With HSEsol, we obtain for cubic CaFeH₆Mg (space group #216) (-0.75% biaxial strain parallel to (110)) a calculated band gap Eg of 3.92 eV.

Calculations on hexagonal BCo₃VY (space group #191) with DFT (PBE) yield a cell volume per atom of 12.6 A^3/atom.

Calculations on BaSr2Hf3O9 (space group P4/mmm) with SevenNet-0 (machine-learned potential) yield a Hill shear modulus of 96.26 GPa, a polycrystalline Young's modulus (Hill) of 241.9 GPa, an elastic constant C11 of 326.7 GPa, an elastic constant C12 of 86.75 GPa, an elastic constant C13 of 84.90 GPa and an elastic constant C33 of 324.1 GPa.

Calculations on orthorhombic Se₈TiVW₂ (space group #35) with r2SCAN meta-GGA yield a formation energy of -0.53 eV per atom.

Calculations on tetragonal NY (space group #129) with DFT (PBEsol) yield a cell volume per atom of 15.0 A^3/atom. Measurements on NY (Fm-3m) find a volume of 14.50 Å³/atom (diffraction).

With DFT (PBE), we obtain for ZrMoSi4 (space group P2) a near-Fermi-level density of states (DOS, window half-width ≈ 0.4 eV) of 0.316 states/eV per atom.

Calculations on tetragonal BrClInK (space group #99) (+1% biaxial strain parallel to (100)) with DFT (PBEsol) yield a cell parameter along the c axis of 7.770 Å, a theoretical density of 3.952 g cm⁻³, a nearest-neighbor distance averaged over all atoms of 3.255 Å, a d_min(In–first shell) of 3.319 Å, a maximum distance from In to its first-shell neighbors of 4.054 Å and an ε⊥ (normal to the (100) plane) of -0.575 %.

Calculations on orthorhombic ordered Ga₀.₅Al₀.₅N (space group #31) (+2.4% strain applied along the [100] axis) with DFT-LDA yield a reciprocal of the direction-averaged inverse hole effective mass of 0.595 m0.

Calculations on orthorhombic Fe₆O₁₆Sr₄W (space group #42) with PBE+U yield a unit-cell parameter a of 14.17 Å, a lattice parameter b of 14.22 Å and a cell parameter along the c axis of 10.10 Å.

With DFT (PBEsol), we obtain for cubic AlO₆TiY₂ (space group #225) a spin polarization P close to the Fermi level of 35.35 % and a largest single-site spin moment (m_max) of 0.278 μB.

Calculations on tetragonal Li₄O₁₀Si₂TiZr (space group #99) (-2.4% biaxial strain parallel to (001)) with DFT (PBEsol) yield an ε⊥ (normal to the (001) plane) of 3.404 %.

Calculations on orthorhombic HgSSeZn (space group #25) (+3% biaxial strain parallel to (001)) with MACE-MPA-0 (machine-learned potential) yield a cell volume per atom of 25.8 A^3/atom.